Q: What does HSE12s give for Gd3AlO [P-4m2]?
A: The near-Fermi-level density of states (DOS, window half-width ≈ 0.4 eV) is 0.463 states/eV per atom and the maximum atom-resolved spin moment is 7.133 Bohr magnetons.

Q: What does rev-vdW-DF2 give for orthorhombic HfTaW$_{6}$S$_{12}$Se$_{4}$ [Imm2] (at 1 GPa)?
A: The near-Fermi-level density of states (DOS, window half-width ≈ 0.4 eV) is 0.192 states/eV per atom.

Task: estimate the HSE06 hybrid DFT result for triclinic CaLa$_{3}$Ni$_{2}$Si$_{2}$ [P1].
Answer: near-Fermi-level density of states (DOS, window half-width ≈ 0.4 eV) 0.546 states/eV per atom

Task: estimate the r2SCAN+rVV10 result for tetragonal Hf$_{3}$Sc$_{3}$Ru$_{4}$Ir$_{2}$ [P4/mmm].
Answer: near-Fermi-level density of states (DOS, window half-width ≈ 0.4 eV) 0.260 states/eV per atom

Task: estimate the r2SCAN+D3(BJ)+SOC result for cubic TiTe$_{2}$ [Pa$\bar{3}$].
Answer: near-Fermi-level density of states (DOS, window half-width ≈ 0.4 eV) 0.540 states/eV per atom, maximum atom-resolved spin moment 1.374 Bohr magnetons, largest single-atom μ$_{orb}$ (magnitude) 0.055 Bohr magnetons and E − E_1T 238.0 meV atom⁻¹

Q: What does r2SCAN meta-GGA give for Ti5Al3 [I4/mcm]?
A: The near-Fermi-level density of states (DOS, window half-width ≈ 0.4 eV) is 0.780 states/eV per atom, the spin polarization P close to the Fermi level is -6.09 % and the maximum atom-resolved spin moment is 0.610 Bohr magnetons.

Task: estimate the optB86b-vdW result for tetragonal NbW$_{3}$Co$_{8}$ [P$\bar{4}$m2].
Answer: near-Fermi-level density of states (DOS, window half-width ≈ 0.4 eV) 1.673 states/eV per atom, spin polarization P close to the Fermi level -8.32 % and maximum atom-resolved spin moment 0.311 Bohr magnetons

Q: What does HSE06 hybrid DFT give for Nb3MnSi2Sn2 [P-6m2]?
A: The near-Fermi-level density of states (DOS, window half-width ≈ 0.4 eV) is 0.322 states/eV per atom, the spin polarization P close to the Fermi level is -1.16 % and the maximum atom-resolved spin moment is 3.634 Bohr magnetons.

Q: What does BEEF-vdW give for HfSnTe4 [P-3m1, No. 164] (at 4 GPa)?
A: The near-Fermi-level density of states (DOS, window half-width ≈ 0.4 eV) is 0.427 states/eV per atom.

Q: What does WC give for MnZn3Pt12 [Im-3m]?
A: The near-Fermi-level density of states (DOS, window half-width ≈ 0.4 eV) is 0.777 states/eV per atom, the spin polarization P close to the Fermi level is 8.61 % and the maximum atom-resolved spin moment is 3.660 Bohr magnetons.

Q: What does DFT-LDA give for trigonal HfVSn$_{2}$S$_{8}$ [P3m1] (+0.5% biaxial strain in the (0001) plane)?
A: The near-Fermi-level density of states (DOS, window half-width ≈ 0.4 eV) is 0.263 states/eV per atom, the spin polarization P close to the Fermi level is 72.40 % and the maximum atom-resolved spin moment is 1.113 Bohr magnetons.

Task: estimate the r2SCAN-L result for TiNbAl6 [Cmme] (at 8 GPa).
Answer: near-Fermi-level density of states (DOS, window half-width ≈ 0.4 eV) 0.294 states/eV per atom

Task: estimate the r2SCAN+D3(BJ) result for orthorhombic C$_{10}$H$_{6}$As$_{4}$O$_{4}$ [Fmmm] (+2.4% biaxial strain in the (001) plane, other dimensions held).
Answer: near-Fermi-level density of states (DOS, window half-width ≈ 0.4 eV) 0.049 states/eV per atom

Task: estimate the r2SCAN meta-GGA result for orthorhombic Ti$_{3}$Co$_{2}$Si$_{3}$ [Cmcm] (+1.2% uniaxial strain along [010]).
Answer: near-Fermi-level density of states (DOS, window half-width ≈ 0.4 eV) 0.734 states/eV per atom, strain-induced change in total energy 1.113 meV atom⁻¹ and applied uniaxial stress (σ > 0 for tension) 2.530 GPa

Q: What does rVV10 give for orthorhombic NbMoWReSe$_{8}$ [Pmm2] (+0.75% biaxial strain in the (010) plane)?
A: The near-Fermi-level density of states (DOS, window half-width ≈ 0.4 eV) is 0.468 states/eV per atom, the strain-induced change in total energy is 1.211 meV atom⁻¹ and the average in-plane stress (tensile positive) is 1.270 GPa.

Q: What does DFT-LDA give for TiVS2 [P312]?
A: The near-Fermi-level density of states (DOS, window half-width ≈ 0.4 eV) is 0.757 states/eV per atom.

Q: What does DFT-LDA give for orthorhombic La$_{4}$In$_{5}$S$_{13}$ [Pbam]?
A: The near-Fermi-level density of states (DOS, window half-width ≈ 0.4 eV) is 0.154 states/eV per atom.

Task: estimate the rev-vdW-DF2 result for hexagonal NbMnAl [P6$_{3}$/mmc] (spins ferromagnetic).
Answer: near-Fermi-level density of states (DOS, window half-width ≈ 0.4 eV) 0.776 states/eV per atom, spin polarization P close to the Fermi level -26.82 % and maximum atom-resolved spin moment 2.288 Bohr magnetons

Q: What does TASK give for monoclinic Cu3RuF7 [Cm, No. 8]?
A: The near-Fermi-level density of states (DOS, window half-width ≈ 0.4 eV) is 0.576 states/eV per atom, the spin polarization P close to the Fermi level is -96.41 % and the maximum atom-resolved spin moment is 0.673 Bohr magnetons.

Task: estimate the rMS-RPBEl result for Ag2PdAuSn2 [P4/nmm] (on the lattice of Cu2PdAuSn2).
Answer: near-Fermi-level density of states (DOS, window half-width ≈ 0.4 eV) 0.305 states/eV per atom

Task: estimate the HSE06 hybrid DFT result for trigonal Ta$_{2}$TiSi$_{3}$C$_{6}$ [P3m1] (+2% biaxial strain in the (11-20) plane) (remark: doubtful: the average over energy may be far from the value at the Fermi level itself, and can even change the other way).
Answer: near-Fermi-level density of states (DOS, window half-width ≈ 0.4 eV) 0.247 states/eV per atom

Task: estimate the DFT-LDA result for orthorhombic ordered TaAs$_{0.5}$P$_{0.5}$ [Imm2] (Imm2 order with 50% unlike pairs).
Answer: near-Fermi-level density of states (DOS, window half-width ≈ 0.4 eV) 0.219 states/eV per atom

Q: What does WC give for CaBiF6 [P3] (remark: doubtful: the average over energy may be far from the value at the Fermi level itself, and can even change the other way)?
A: The near-Fermi-level density of states (DOS, window half-width ≈ 0.4 eV) is 0.307 states/eV per atom.

Q: What does rev-vdW-DF2+SOC give for tetragonal LaMnNP [P4/nmm] (spins alternating (110) planes)?
A: The near-Fermi-level density of states (DOS, window half-width ≈ 0.4 eV) is 0.589 states/eV per atom, the maximum atom-resolved spin moment is 0.502 Bohr magnetons and the largest single-atom μ$_{orb}$ (magnitude) is 0.016 Bohr magnetons.

Q: What does DFT (PBEsol) give for monoclinic Nb$_{2}$CoAl$_{4}$ [Cm] (spins alternating (001) planes)?
A: The near-Fermi-level density of states (DOS, window half-width ≈ 0.4 eV) is 0.603 states/eV per atom, the maximum atom-resolved spin moment is 0.372 Bohr magnetons and the total energy with respect to the ferromagnetically initialised solution is -0.31 meV per Co atom.

Q: What does r2SCAN meta-GGA give for tetragonal Ni$_{6}$CuAgGa$_{4}$ [I4/mmm]?
A: The near-Fermi-level density of states (DOS, window half-width ≈ 0.4 eV) is 0.478 states/eV per atom.

Q: What does DFT-LDA give for orthorhombic Ta$_{12}$RhAuSb$_{2}$ [Pmm2] (-0.8% biaxial strain in the (001) plane)?
A: The near-Fermi-level density of states (DOS, window half-width ≈ 0.4 eV) is 0.830 states/eV per atom.

When Mn3Pt (Pm-3m) is measured, the ordered moment is 3 μB (for Mn, 77 K, neutron powder diffraction).
Task: estimate the DFT (PBEsol) result for tetragonal Mn$_{3}$Pt [P$\bar{4}$m2].
Answer: near-Fermi-level density of states (DOS, window half-width ≈ 0.4 eV) 1.083 states/eV per atom and maximum atom-resolved spin moment 2.582 Bohr magnetons

Task: estimate the DFT-LDA result for rhombohedral HfNb$_{3}$O$_{8}$ [R$\bar{3}$m] (-1% biaxial strain in the (0001) plane).
Answer: near-Fermi-level density of states (DOS, window half-width ≈ 0.4 eV) 0.862 states/eV per atom

Q: What does DFT (PBEsol) give for TiMoGe [Pnma] (at 7.5 GPa)?
A: The near-Fermi-level density of states (DOS, window half-width ≈ 0.4 eV) is 0.528 states/eV per atom.

Task: estimate the vdW-DF2 result for orthorhombic Fe$_{2}$AlGe [Pmmm] (P4/mmm order with 33% unlike pairs).
Answer: near-Fermi-level density of states (DOS, window half-width ≈ 0.4 eV) 0.910 states/eV per atom and maximum atom-resolved spin moment 0.000 Bohr magnetons

Task: estimate the DFT (PBEsol) result for Ti7Fe4Co2 [C2/m] (at 3 GPa).
Answer: near-Fermi-level density of states (DOS, window half-width ≈ 0.4 eV) 1.213 states/eV per atom, spin polarization P close to the Fermi level -11.95 % and maximum atom-resolved spin moment 0.962 Bohr magnetons